Simulation summary

Task: estimate the MACE-MPA-0 (machine-learned potential) result for rhombohedral Al2 Ba2 Cu1 (R$\bar{3}$m, no. 166).
Answer: frequency of the lowest Γ-point optical mode (negative values denote imaginary frequencies) 46.09 1/cm

Task: estimate the HISS result for B2 CoHf (remark: not the ground state).
Answer: DOS near E$_F$ (about ±0.2 eV) 0.226 states/eV per atom, spin polarization near the Fermi level 83.80 % and largest atomic spin magnetic moment 1.737 μB

Task: estimate the r²SCAN result for trigonal C3 Hf1 N3 V5 (P3m1, no. 156) (remark: doubtful: two programs disagree under PBEsol).
Answer: ΔE$_f$ -0.8 eV/atom

Q: What does HSE12+SOC give for monoclinic La3 Rh4 Y1 (Cm, no. 8)?
A: The DOS near E$_F$ (about ±0.4 eV) is 0.293 states/eV per atom and the mixing enthalpy with respect to Cmcm LaRh and Cmcm YRh is 6.561 meV per atom.

Q: What does r²SCAN give for tetragonal Au1 La2 Li1 O2 Te2 (P$\bar{4}$m2, no. 115) (+0.75% biaxial strain in the (001) plane)?
A: The frequency of the lowest Γ-point optical mode (negative values denote imaginary frequencies) is 30.30 1/cm, the ε$_∞$ (isotropic average) is 7.646 and the static refractive index n(0) averaged over directions is 2.765.

Task: estimate the HSE06 result for rhombohedral Al7 P4 Sb3 (R3m, no. 160).
Answer: calculated band gap 0.9 eV

Task: estimate the PBEsol result for monoclinic Ge3 S2 Se2 Sn2 Te1 (Cm, no. 8) (remark: doubtful: the cell and its end members may not have kept one structure).
Answer: mixing enthalpy with respect to Cm Sn$_2$Ge$_3$Se$_2$Te$_3$ and Cm Sn$_2$Ge$_3$Se$_2$S$_3$ 4.917 meV per atom

Q: What does EAM (force field) give for TiAl3-type TaPd$_3$ (+1.2% uniaxial strain along [100])?
A: The strain energy is -0.782 meV per atom and the longitudinal stress in uniaxial tension (+) or compression (−) is -1.271 GPa.

Task: estimate the PBEsol result for rhombohedral Al3 Cu1 Ga1 In1 Se8 (R3m, no. 160).
Answer: average volume per atom 22 Å³ per atom

Task: estimate the mTASK result for tetragonal ordered Ge$_{0.3}$Si$_{0.7}$ (I$\bar{4}$m2, no. 119).
Answer: conduction-band effective mass 0.27 m0

Task: estimate the BEEF-vdW result for monoclinic Lu1 O4 W1 (P2/c, no. 13) (at 15 GPa).
Answer: DOS near E$_F$ (about ±0.4 eV) 0.489 states/eV per atom

Q: What does vdW-DF-cx give for ilmenite-type MnIrO$_3$ (remark: not the ground state; doubtful: it includes the strain energy of another functional's geometry)?
A: The ΔE$_f$ is -1.1 eV/atom.

Q: What does PBEsol give for rhombohedral Cl6 Cs1 Pb2 Tl1 (R3, no. 146) (remark: without LO-TO splitting)?
A: The maximum zone-center phonon frequency (no LO-TO splitting) is 241 1/cm.

Task: estimate the r²SCAN result for ilmenite-type LiTaO$_3$ (remark: without LO-TO splitting).
Answer: maximum zone-center phonon frequency (no LO-TO splitting) 793 1/cm

Q: What does DD-RSH-CAM give for rhombohedral Ba2 O1 S1 (R$\bar{3}$m, no. 166)?
A: The calculated band gap is 3.8 eV.

As measured, unstrained Si2N2O (Cmc21) has a volume of 11.82 Å³/atom (diffraction).
Task: estimate the OFR2 result for Si2N2O (Cmc21) (+0.8% biaxial strain in the (100) plane).
Answer: average volume per atom 12 Å³ per atom